First-principles data

## Ga₃InY₂N₆ (space group No. 157)
PBEsol results
atomic volume: 14.1 Å³/atom

## In2Ga2PAs3 (space group C2)
PBE results
atomic volume: 25.7 Å³/atom

## Mo₃TiCN₃ (space group No. 156)
MACE-MPA-0 (machine-learned potential) results
atomic volume: 10.1 Å³/atom

## baddeleyite-type TiO2 (space group P21/c)
PET-MAD-S 1.6 (machine-learned potential) results
atomic volume: 9.8 Å³/atom
experiment: volume = 8.68 Å³/atom (diffraction)

## CuPt-ordered Ga₂PAs
LDA results
atomic volume: 20.9 Å³/atom

## B1 aluminium nitride
PBE results
atomic volume: 8.5 Å³/atom
experiment: AlN (P63mc): volume = 10.43 Å³/atom (diffraction)

## Al₄As₃F₃ (space group No. 8)
PBE results
atomic volume: 18.6 Å³/atom

## NaBiAsBr (space group R3m)
PBE+D3(BJ) results
atomic volume: 27.7 Å³/atom

## TaSiC₂ (space group No. 156)
PBE results
atomic volume: 12.5 Å³/atom

## AlMg (space group No. 51)
CHGNet 0.3.0 (machine-learned potential) results
atomic volume: 19.4 Å³/atom

## Rb2ClI (space group P4/mmm)
revPBE+D3(BJ) results
atomic volume: 36.6 Å³/atom

## Ti₂TaHfO₈ (space group No. 12)
SevenNet-0 (machine-learned potential) results
atomic volume: 11.6 Å³/atom

## pyrite-type palladium difluoride
PBEsol results
atomic volume: 12.2 Å³/atom
experiment: PdF2 (P42/mnm): volume = 13.87 Å³/atom (diffraction)

## PbSn₃S₄ (space group No. 221)
LDA results
atomic volume: 23.4 Å³/atom

## NiH (space group Fm-3m)
PBEsol results
atomic volume: 6.2 Å³/atom

## B2 AgMg
PBEsol results
atomic volume: 17.7 Å³/atom
experiment: volume = 17.64 Å³/atom (diffraction)

## Zr₂Hf₂CN₃ (space group No. 65)
PET-OMAD-S (machine-learned potential) results
atomic volume: 11.8 Å³/atom

## TiHf₃N₄ (space group No. 8)
SevenNet-l3i5 (machine-learned potential) results
atomic volume: 11.3 Å³/atom

## Pd₃Pt₂ (space group No. 71)
EAM (force field) results
atomic volume: 14.7 Å³/atom

## ZnMgO₂ (space group No. 115)
PET-MAD-S 1.6 (machine-learned potential) results
atomic volume: 11.8 Å³/atom

## zinc monoxide (ZnO) (space group No. 216)
r²SCAN results
atomic volume: 11.8 Å³/atom
experiment: ZnO (P63mc): volume = 11.90 Å³/atom (298 K, diffraction)

## PtNi2 (space group P2/m)
PET-OMat-S (machine-learned potential) results
atomic volume: 12.6 Å³/atom

## InTiF4 (space group P-43m)
SevenNet-0 (machine-learned potential) results
atomic volume: 24.9 Å³/atom

## Ga6Al2In4As3Sb9 (space group Cm)
r²SCAN results
atomic volume: 29.3 Å³/atom

## SnGe₃ (space group No. 156)
LDA results
atomic volume: 24.5 Å³/atom

## MoZr₂WSe₈ (space group No. 25)
rev-vdW-DF2 results
atomic volume: 22.6 Å³/atom

## V₂WTiGe₈ (space group No. 21)
PBE results
atomic volume: 15.4 Å³/atom

## LiAlO2 (space group Pna21)
PBEsol results
atomic volume: 10.1 Å³/atom
experiment: LiAlO2 (P41212): volume = 10.52 Å³/atom (diffraction)

## Hf₄Zr₂C₅N (space group No. 5)
PBE results
atomic volume: 12.6 Å³/atom

## PtSn4 (space group Ccce)
PET-OMat-S (machine-learned potential) results
atomic volume: 24.8 Å³/atom
experiment: volume = 23.39 Å³/atom (diffraction)

## L12 cerium trialuminide
PBEsol results
atomic volume: 19.8 Å³/atom

## Hf₂SiGeO₈ (space group No. 42)
PBEsol results
atomic volume: 24.6 Å³/atom